Simulation summary

Calculations on IrGe (Pnma, orthorhombic) with r2SCAN+D3 yield an atomic volume of 15.4 Å3/atom. Experimentally, IrGe (Pnma) has a volume of 15.37 Å³/atom (diffraction). With SCAN, we obtain for normal spinel MgAl2O4 an atomic volume of 9.4 Å3/atom. Measurements on it find a volume of 9.87 Å³/atom (diffraction). With HSE06+D3, we obtain for PbBi2S4 (Pnma, orthorhombic) an atomic volume of 23.8 Å3/atom. In the lab, it shows a volume of 24.86 Å³/atom (diffraction). Calculations on rhombohedral Bi2Te3 (R-3m, rhombohedral) with vdW-DF-cx yield an atomic volume of 34.2 Å3/atom. As measured, Bi2Te3 (R-3m) has a volume of 33.87 Å³/atom (diffraction). Calculations on 1T-VSe2 with optB86b-vdW yield an atomic volume of 19.8 Å3/atom. With MS2, we obtain for AlB2-type LuB2 (P6/mmm) an atomic volume of 11.0 Å3/atom. In experiments on LuB2 (P6/mmm), the volume is 11.26 Å³/atom (diffraction). With LAK, we obtain for CaZn2 (Imma, orthorhombic) an atomic volume of 21.6 Å3/atom. With r2SCAN+D3, we obtain for Fe2P-type Pd2Ge an atomic volume of 14.8 Å3/atom. Calculations on Ba3P3O10Cl (Pca21, orthorhombic) with DFT-r2SCAN yield an atomic volume of 16.9 Å3/atom. Measurements on it find a volume of 16.64 Å³/atom (293 K, diffraction). With MS2, we obtain for rhombohedral S (R-3) an atomic volume of 27.7 Å3/atom. In the lab, S (R-3) shows a volume of 24.10 Å³/atom (diffraction). With BEEF-vdW, we obtain for Ru2Ge3 (P-4c2, tetragonal) an atomic volume of 15.8 Å3/atom. In the lab, it shows a volume of 14.76 Å³/atom (diffraction). Calculations on smithsonite (ZnCO3) (R-3c, rhombohedral) with optB86b-vdW yield an atomic volume of 9.5 Å3/atom. Experiment gives ZnCO3 (R-3c) a volume of 9.39 Å³/atom (diffraction). With HSE06+D3, we obtain for corundum-type V2O3 (R-3c) an atomic volume of 9.8 Å3/atom. Experimentally, V2O3 (R-3c) has a volume of 9.88 Å³/atom (diffraction). With OFR2, we obtain for ZrSe3 (P21/m, monoclinic) an atomic volume of 24.1 Å3/atom. Experiment gives ZrSe3 (P21/m) a volume of 23.89 Å³/atom (diffraction). Calculations on gillespite (BaFeSi4O10) with optB86b-vdW yield an atomic volume of 14.4 Å3/atom. As measured, BaFeSi4O10 (P4/ncc) has a volume of 14.19 Å³/atom (diffraction). With SCAN, we obtain for perovskite YTiO3 (Pnma, orthorhombic) an atomic volume of 11.5 Å3/atom. In the lab, YTiO3 (Pnma) shows a volume of 11.55 Å³/atom (293 K, diffraction). With DFT (LDA), we obtain for CuNb3O8 (P21/c, monoclinic) an atomic volume of 11.0 Å3/atom. In experiments on it, the volume is 11.67 Å³/atom (diffraction). Calculations on Li2ZnGe (F-43m, cubic) with r2SCAN+D3 yield an atomic volume of 13.7 Å3/atom. Experimentally, it has a volume of 14.28 Å³/atom (diffraction). With HSEsol, we obtain for cuprostibite (Cu2Sb) an atomic volume of 15.8 Å3/atom. As measured, it has a volume of 16.28 Å³/atom (diffraction). With B3LYP, we obtain for ilmenite MgTiO3 an atomic volume of 10.4 Å3/atom. Measurements on it find a volume of 10.25 Å³/atom (diffraction). Calculations on spinel Fe2GeO4 with optB88-vdW yield an atomic volume of 10.7 Å3/atom. In the lab, Fe2GeO4 (Fd-3m) shows a volume of 10.63 Å³/atom (diffraction). Calculations on α-BiB3O6 (C2) with DFT-PBE (remark: it relaxed far from the starting structure) yield an atomic volume of 12.4 Å3/atom. As measured, BiB3O6 (C2) has a volume of 11.13 Å³/atom (diffraction). With revPBE, we obtain for ε-FeSi an atomic volume of 11.1 Å3/atom. Calculations on La2O2(SO4) (C2/c) with r2SCANh yield an atomic volume of 13.7 Å3/atom.